Computed values

1. monoclinic Zn2Sb2S5 [Pc]: r²SCAN+rVV10 density 4.29 g/cm³, energy above competing phases 45 meV/atom, cohesive energy 3.27 eV/atom
2. cubic Cr4Sr3O12 [Im-3m], double counting: following, bands: r2scan, kelvin: 600: r²SCAN+DMFT at 600 K magnetic ions' share of the states at the poorer edge of the gap by DMFT, taken as 0 if there is no gap or a wide band sets it 0.00 %
3. rhombohedral GeSe [R-3m], without spin polarization: r²SCAN+rVV10 formation energy -0.2 eV per atom [measured: GeSe (Pnma): formation enthalpy -50.3 kJ/mol (298.15 K, fluorine combustion calorimetry)]
4. Ni2MoSe5 [P-6m2]: r²SCAN+rVV10 density 6.66 g/cm³, energy above competing phases 83 meV/atom, cohesive energy 4.10 eV/atom, states at Fermi level 0.32 per eV per atom
5. tetragonal Mn4VB3 [I4/mcm], double counting: fixed, bands: r2scan, kelvin: 600: r²SCAN+DMFT at 600 K with a fixed double counting magnetic ions' share of the states at the poorer edge of the gap by DMFT, taken as 0 if there is no gap or a wide band sets it 0.00 %
6. tetragonal VScCoS4 [P4122]: r²SCAN+rVV10 density 3.68 g/cm³, energy above competing phases 193 meV/atom, cohesive energy 4.98 eV/atom, states at Fermi level 0.33 per eV per atom
7. BiVO4 [Ama2]: r2SCAN volume 18 Å³ per atom [measured: BiVO4 (Pbcn): volume 13.46 Å³/atom (diffraction)]
8. hexagonal VCrTe4 [P-6m2]: r²SCAN+rVV10 net magnetic moment 0.2 μB per atom
9. orthorhombic Mn3CuO4 [Cmmm]: r²SCAN+U (remark: the magnetic order is undecided) net magnetic moment 0.0 μB per atom
10. tetragonal PtFe2Mn [P4/mmm]: r2SCAN calculated band gap 0.0 eV
11. rhombohedral perovskite CsGeI3 (11-20): r2SCAN surface energy 0.1 J/m²
12. monoclinic Ga3Te4I [C2]: r²SCAN+rVV10 formation energy -0.4 eV per atom
13. cubic KFr2Sb [F-43m]: r²SCAN+rVV10 shear modulus 6 GPa, Young's modulus 16 GPa
14. orthorhombic Sn2BaAsN [Pna21]: r²SCAN+rVV10 net magnetic moment 0.0 μB per atom
15. orthorhombic VCrO4: r²SCAN+U shear modulus 63 GPa, Young's modulus 159 GPa
16. MgC [P3]: r²SCAN+rVV10 formation energy 0.1 eV per atom
17. Cr3Mo3N5 [Cm]: r2SCAN net magnetic moment 0.0 μB per atom
18. trigonal Rh2Mg3H12 [P-3]: r2SCAN mean energy to give off all its H2 0.55 eV per molecule, mass that it can give off as H2 4.16 %
19. tetragonal MnMo2Y [P4/nmm]: r2SCAN net magnetic moment 0.4 μB per atom
20. Nd2TiVO6 [I4/m]: r2SCAN density 6.77 g/cm³, states at Fermi level 0.03 per eV per atom
21. wurtzite MgTe: r²SCAN+rVV10 volume 33 Å³ per atom [measured: volume 32.42 Å³/atom (diffraction)]
22. orthorhombic CoWO7Se [Pbcm]: r²SCAN+U+rVV10 net magnetic moment 0.0 μB per atom
23. tetragonal Zn3Mn4Ba3As4Te4 [I-4m2]: r²SCAN+rVV10 bulk modulus 50 GPa
24. orthorhombic InLaO3: HSE06 calculated band gap 4.3 eV